Computed values

Formula  Symmetry  System  lab value  Theory  Remark  Result
CsBa5Ru2H12OF  #83  -  -  r2SCAN  -  V/N 15.1 Å3/atom
orthorhombic CaMnO3  -  -  -  r2SCAN+U, at 0 K, by one route  -  spontaneous polarization 0 μC/cm2
HfTi5GaSbH2  P4/mmm  -  -  r2SCAN  -  V/N 14.2 Å3/atom
YCuO3  #62  -  -  r2SCAN+U+rVV10 with independent particles and r2SCAN+U+rVV10's gap  -  variation of the optical absorption onset with polarisation 0.15 eV; high-frequency dielectric constant ε_∞ in the independent-particle approximation 9.52
ZrNiGe  #216  -  -  a learned potential, on a structure that the potential relaxed and DFT didn't  -  equilibrium volume V_0 from ML force field relaxation only (no DFT relaxation) 16.61 Å3/atom; E_f (MLIP energy and geometry, not DFT-relaxed) -0.811 eV per atom; MLIP energy above competing phases (MLIP-relaxed structure, no DFT relaxation) 36 meV per atom
InSnS2  #123  (102) face  -  r2SCAN+rVV10  -  work function φ 4.13 eV
YBe2VN4  I-42m  -  -  r2SCAN  -  magnetization M 0.00 μ_B/atom
ScTi4C4O  P42/m  (130) surface  -  r2SCAN  -  work function φ 3.35 eV
AgScTe2  R-3m  -  -  r2SCAN+rVV10  -  V/N 26.4 Å3/atom
HfPt2Be8  #160  -  -  PBEsol  -  ρ 8.90 g/cc; energy relative to the most stable decomposition products 148 meV per atom
NiCuAl3  Cmcm  -  -  r2SCAN  -  ρ 4.81 g/cc; atomization energy per atom 4.30 eV per atom; N(E_F) 0.227 per eV per atom
ZnSnSe3  #20  -  -  the RPA on the rivals' mixture (on r2SCAN's orbitals)  -  ΔE_RPA relative to the competing phase mixture 33 meV per atom
KInS2  #166  -  -  HSE06  -  theoretical energy gap 3.01 eV
C16H20B2N2  P21/c  -  -  the Bethe-Salpeter equation (on r2SCAN's bands)  -  S_1 exciton binding energy (BSE) 0.816 eV; ΔE_ST 1363.3 meV; oscillator strength f of the lowest-energy bright exciton, maximized over light polarization 7.2 per nm³; total oscillator strength of the lowest bright exciton 2.40 per nm³; E(first non-dark singlet) − E(S_1) 0.000 meV; splitting between the lowest singlet and the lowest bright exciton 0.000 meV
MnCu3  #123  -  -  r2SCAN  -  bulk modulus B_0 135 GPa
Zr3Nb4In  P4/mmm  -  -  r2SCAN+rVV10  -  magnetization M 0.00 μ_B/atom
Hf4Ta3Mo4Os  P4/mmm  -  -  r2SCAN  -  ρ 14.30 g/cc; energy relative to the most stable decomposition products 104 meV per atom; atomization energy per atom 6.81 eV per atom; N(E_F) 1.12 per eV per atom
CaAs2O6  #15  -  -  r2SCAN  -  lattice contribution to the thermal conductivity along a at room temperature (Boltzmann transport, r2SCAN functional) 1.96 W m⁻¹ K⁻¹; component of the lattice thermal conductivity tensor along b at room temperature (DFT-r2SCAN, BTE) 1.57 W m⁻¹ K⁻¹; κ_L along c at room temperature (r2SCAN-BTE) 3.54 W m⁻¹ K⁻¹; r2SCAN BTE mean free path Λ_50 at 50% thermal conductivity accumulation at room temperature 4.2 nm; directionally averaged lattice thermal conductivity κ_l at room temperature for a monoisotopic composition (Peierls–Boltzmann equation, r2SCAN) 2.29 W m⁻¹ K⁻¹; four-phonon scattering fraction for heat-carrying modes at room temperature from the Boltzmann transport equation with r2SCAN 29.9 %
PtWO4  #65  -  -  r2SCAN+U  -  magnetization M 0.00 μ_B/atom
PbBi8Se  Imm2  -  -  r2SCAN+rVV10  only rough, in a semimetal  median-to-maximum ratio of the plasma frequencies along the three principal axes 0.49
monoclinic VO2  #14  -  volume = 9.84 Å³/atom (diffraction)  r2SCAN+U  -  V/N 9.9 Å3/atom
Mg3GeN  #221  (210) face  -  r2SCAN  -  surface energy per unit area 1.00 J m⁻²
Fe3Co9Si3B  #107  -  -  r2SCAN  -  E_form -0.26 eV per atom
CaZn2Al2Ge2  #164  -  -  r2SCAN  -  bulk modulus B_0 63 GPa